Calculated properties

Calculations on ScTi2NbO7 (space group Cmcm) (on the lattice of Lu2ScNbO7) with DFT-HSE06 yield a magnetization M of 0.18 μB/atom.
Calculations on CrRh2Te4 (space group C2/m) with WC yield a magnetization M of 0.45 μB/atom.
With HSEsol, we obtain for Ba2CoZnO2S2 (space group P3m1) a magnetization M of 0.38 μB/atom.
With rev-vdW-DF2, we obtain for Mo3VS8 (space group P-6m2) (+0.75% equibiaxial strain in (0001)) a magnetization M of 0.06 μB/atom.
Calculations on isoferroplatinum (FePt3) (+0.8% equibiaxial strain in (001)) with DFT-r2SCAN (remark: not the ground state) yield a magnetization M of 1.25 μB/atom. When unstrained FePt3 (disordered, Fm-3m) is measured, the saturation moment per atom is 1 μB (disordered by plastic deformation, 24.9 at.% Fe).
Calculations on MnFeCo3Ni2Pd (space group C2/m) with DFT-HSE06 yield a magnetization M of 1.88 μB/atom.
With PBEsol+SOC, we obtain for fluorite-type americium dioxide a magnetization M of 1.55 μB/atom.
Calculations on RbCrSnSe4 (space group P1) (P1 ordered phase, 56% dissimilar pairs) with DFT-HSE06 yield a magnetization M of 0.43 μB/atom.
Calculations on W5CoRu5Pt (space group Imm2) (at the lattice parameters of Nb5CoRu5Pt) with DFT-PBEsol yield a magnetization M of 0.10 μB/atom.
With DFT (LDA), we obtain for K2ZnCoH6 (space group P-3m1) a magnetization M of 0.00 μB/atom.
Calculations on MnCo3Pd (space group Imm2) (-3.6% equibiaxial strain in (010)) with DFT-PBEsol (remark: doubtful) yield a magnetization M of 0.54 μB/atom.
With DFT-PBEsol, we obtain for Co9Cu5 (space group Amm2) (+3.6% equibiaxial strain in (001)) a magnetization M of 1.03 μB/atom.
With LMBJ, we obtain for Ca2OsBiO6 (space group R-3) (-1% equibiaxial strain in (0001)) a magnetization M of 0.30 μB/atom.
With DFT-PBEsol, we obtain for RbErS2 (space group P63/mmc) (on the lattice of CsErS2) a magnetization M of 0.75 μB/atom.
Calculations on Fe4O5 (space group Cmcm) with DFT-r2SCAN (remark: not the ground state) yield a magnetization M of 2.00 μB/atom.
With WC, we obtain for Heusler FeCo2Ge (space group Fm-3m) a magnetization M of 1.35 μB/atom. Experimentally, it has a saturation moment per atom of 1.42 μB (polycrystal, saturation magnetisation at 5 K).
With DFT-r2SCAN, we obtain for cubic LaMn7O12 a magnetization M of 1.40 μB/atom. In experiments on LaMn7O12 (C2/m), the net moment is 0.2 μB/atom (a remanent moment, at a low temperature, by magnetisation measurements, on a polycrystal).
Calculations on UFe4Si4 (space group I4/m) (+3.6% equibiaxial strain in (001)) with DFT-HSE06 (remark: not the ground state) yield a magnetization M of 0.45 μB/atom.
Calculations on C30H15IN9 (space group P1) (at 1 GPa) with rVV10 yield a magnetization M of 0.00 μB/atom.
Calculations on TaCo (space group P4/nmm) (at the lattice parameters of TaRh) with PBEsol+SOC yield a magnetization M of 0.43 μB/atom.
Calculations on CuCrO2 (space group P63/mmc) (+1.5% biaxial strain in the (0001) plane) with DFT-PBEsol yield a magnetization M of 0.75 μB/atom.
Calculations on NiCo2HfO6 (space group R3) (biaxially strained by +2.4% in the (0001) plane, cell otherwise fixed) with DFT-PBEsol (remark: doubtful) yield a magnetization M of 0.20 μB/atom.
With DFT-PBEsol, we obtain for Ni2Au (space group P-3m1) (on the lattice of Rh2Au) (remark: doubtful) a magnetization M of 0.45 μB/atom.
With rev-vdW-DF2, we obtain for VSb3Te8 (space group R-3m) a magnetization M of 0.11 μB/atom.
With TPSS, we obtain for FeIr2Zn (space group P4/mmm) a magnetization M of 0.00 μB/atom.
Calculations on Ni5Si (space group Pmmn) (FM state) with DFT-r2SCAN (remark: doubtful) yield a magnetization M of 0.26 μB/atom.
With MS1, we obtain for TaFeAs (space group P-62m) (remark: doubtful: it relaxed to a cell whose proportions differ from the given one's by over 8%) a magnetization M of 0.62 μB/atom.
Calculations on Mn2GeBr6 (space group P-31m) (P-31m ordered phase, 33% dissimilar pairs) with DFT-HSE06 yield a magnetization M of 1.11 μB/atom.
Calculations on FeMnNi3 (space group Cmcm) (at 10 GPa) with DFT-PBEsol (remark: doubtful: it relaxed to a cell whose proportions differ from the given one's by over 8%) yield a magnetization M of 1.01 μB/atom.
Calculations on CoIr3Ga4 (space group Im-3m) with DFT-r2SCAN yield a magnetization M of 0.08 μB/atom.
With revTPSS, we obtain for FeMn (space group Pm-3m) (remark: doubtful: the result may owe much to the strain of another method's geometry) a magnetization M of 1.72 μB/atom.
Calculations on Zn2CrAl3O8 (space group R-3m) with DFT-r2SCAN yield a magnetization M of 0.21 μB/atom.